Computed values

- Cs₄Te₃SeS₂(010) surface (P1, no. 1): r2SCAN+rVV10 specific surface energy 0.27 J/m²
- BaSr₃In₆Ga₂Ge₁₅(3-2-12) surface (R3, no. 146): r2SCAN (remark: perhaps lowered by a distortion) specific surface energy 0.68 J/m²
- NaMgSb (sodium magnesium antimonide) (P4/nmm, no. 129), temperature: 900, bands: hse06, carriers: holes, doping: 19: strained cells' stresses (r2SCAN+rVV10) P-wave modulus (AMSET input) 55 GPa
- LiMo2N3 (P63/mmc): r2SCAN volume per atom 9.6 Å3/atom
- Hg₉Al₂Ge₄F₂₄ (P-1, no. 2): r2SCAN+D4 volume per atom 14.9 Å3/atom
- MgPt₂Be₂ intermetallic (P4/mbm, no. 127): r2SCAN modulus of rigidity 81 GPa, E-modulus 209 GPa
- Tc₃H (technetium hydride) (R-3c, no. 167): r2SCAN, with independent particles film extinction coefficient at 365 nm 4.62, real part of the film's complex refractive index at 365 nm 3.72
- Ra₂AuP (radium gold phosphide) (Fm-3m, no. 225), temperature: 300: r2SCAN+rVV10 c-axis phonon thermal conductivity κph at room temperature (Boltzmann transport equation, r²SCAN meta-GGA) 1.40 W/m-K
- BaRh₃Ge₂ (barium rhodium germanide) (P6/mmm, no. 191): r2SCAN modulus of rigidity 71 GPa, E-modulus 182 GPa
- PtAsSe (P2₁3, no. 198): r2SCAN+rVV10 ΔEf -0.44 eV/atom
- PbTi₃O₇ (lead titanium oxide) (Cm, no. 8): HSE06 volume per atom 12.2 Å3/atom
- Er2Au2Sn (P42/mnm): r2SCAN density 12.49 g/cm^3, energy relative to competing phases 38 meV/atom, DOS at the Fermi level 0.28 per eV per atom
- Bi₆TeO₁₂ (R-3, no. 148), temperature: 300: Boltzmann equation in PET-MAD, on a structure that the potential relaxed and DFT didn't average lattice thermal conductivity at room temperature from the Boltzmann transport equation with a machine-learned potential 2.27 W/m-K, largest principal value of the lattice thermal conductivity tensor at room temperature (machine learning interatomic potential, phonon BTE) 3.37 W/m-K, lattice thermal conductivity along the least conductive direction at room temperature (BTE, machine-learned potential) 1.72 W/m-K, κL anisotropy (max/min) at room temperature from the phonon BTE with an ML potential 1.96, orientation-averaged phonon thermal conductivity at room temperature excluding phonon-isotope scattering (BTE with MLIP force constants) 2.27 W/m-K, mean relative phonon linewidth at room temperature (BTE, machine-learning potential) 3.43 %
- Li₅MgZnAs₃ (lithium magnesium zinc arsenide) (Cm, no. 8): DD-RSH-CAM with spin-orbit coupling calculated bandgap energy 1.88 eV
- NiPdO₂ (nickel palladium oxide) (I4₁22, no. 98): r2SCAN+U maximum atomic magnetic moment μ_max 1.61 μ_B, magnetization 0.00 T, magnetic energy difference ΔE = E_other − EFM (lowest-energy other order) -27 meV per magnetic atom
- BiAsO₃ (Pna2₁, no. 33): GLLB-SC calculated GLLB-SC direct–fundamental gap difference 0.03 eV
- KGa(CN₂)₂ (I4/mcm, no. 140): HSE06 calculated smallest direct band-gap energy Eg,dir 4.54 eV
- β-NiAl(110) surface, spin polarisation off: r2SCAN work function φ 4.84 eV [experiment: work function 4.81 eV (CsCl structure (B2), (110) face, photoemission low-energy cutoff)]
- KNdTi₂O₆ (potassium neodymium titanium oxide) (Fm-3m, no. 225): r2SCAN+rVV10 ΔEf -3.31 eV/atom
- AlSiCN (R3m): r2SCAN volume per atom 10.4 Å3/atom
- FeAsO₄ (P2/c, no. 13): r2SCAN+U modulus of rigidity 112 GPa, E-modulus 288 GPa
- InSnAsSe (P3m1, no. 156): r2SCAN+rVV10 calculated Kane energy parameter of the lowest vertical band-to-band transition 2.19 eV
- Zn₂PdPt₂O₈ (zinc palladium platinum oxide) (C2/m, no. 12): r2SCAN bulk elastic modulus 137 GPa
- MgCdInAsSe2 (R3m), (11-20) surface: r2SCAN specific surface energy 0.48 J/m²